First-principles data

BLYP predicts that chalcopyrite zinc germanium diarsenide has an elastic constant C33 of 80.8 GPa, an elastic constant C44 of 43.7 GPa and an elastic constant C66 of 42.5 GPa. DFT-LDA gives LaFe4Sb12 (Im-3) an elastic constant C33 of 230 GPa, an elastic constant C44 of 50.1 GPa and an elastic constant C66 of 50.1 GPa. optB88-vdW gives InN (indium mononitride) an elastic constant C33 of 211 GPa, an elastic constant C44 of 46.1 GPa and an elastic constant C66 of 52.7 GPa. Experiment gives InN (P63mc) a C33 of 265 GPa (film, grazing-incidence inelastic x-ray scattering), a C44 of 55 GPa (film, grazing-incidence inelastic x-ray scattering) and a C66 of 58 GPa (film, grazing-incidence inelastic x-ray scattering). vdW-DF3-opt2 gives rock-salt rubidium chloride an elastic constant C33 of 45.9 GPa, an elastic constant C44 of 4.6 GPa and an elastic constant C66 of 4.6 GPa. As measured, it has a C44 of 4.7 GPa (single crystal, 300 K). AM05 gives hexagonal Cr2GaC (chromium gallium carbide) (No. 194) an elastic constant C33 of 377 GPa, an elastic constant C44 of 149 GPa and an elastic constant C66 of 135 GPa. r2SCAN+D4 gives zircon-type lutetium(III) phosphate (No. 141) an elastic constant C33 of 402 GPa, an elastic constant C44 of 88.1 GPa and an elastic constant C66 of 23.6 GPa. As measured, it has a C33 of 382 GPa (Brillouin scattering), a C44 of 84.6 GPa (Brillouin scattering) and a C66 of 21.7 GPa (Brillouin scattering). AM05 gives zinc-blende aluminum monophosphide (No. 216) an elastic constant C33 of 127 GPa, an elastic constant C44 of 60.3 GPa and an elastic constant C66 of 60.3 GPa. BEEF-vdW gives CdTe (cadmium(II) telluride) an elastic constant C33 of 42.2 GPa, an elastic constant C44 of 16.8 GPa and an elastic constant C66 of 16.8 GPa. Experiment gives it a C44 of 19.57 GPa (cubic, single crystal, 77 K, constant electric field). SCAN gives rock-salt yttrium monoantimonide an elastic constant C33 of 148 GPa, an elastic constant C44 of 27.5 GPa and an elastic constant C66 of 27.5 GPa. revPBE predicts that iron pyrite (ferrous disulfide) has an elastic constant C33 of 377 GPa, an elastic constant C44 of 108 GPa and an elastic constant C66 of 108 GPa. As measured, it has a C44 of 107 GPa (pyrite). rVV10 predicts that xenotime holmium(III) phosphate has an elastic constant C33 of 358 GPa, an elastic constant C44 of 74.3 GPa and an elastic constant C66 of 18.3 GPa. vdW-DF3-opt2 predicts that Na3Li(SO4)2·6H2O (R3c) has an elastic constant C33 of 58.8 GPa, an elastic constant C44 of 15.0 GPa and an elastic constant C66 of 17.9 GPa.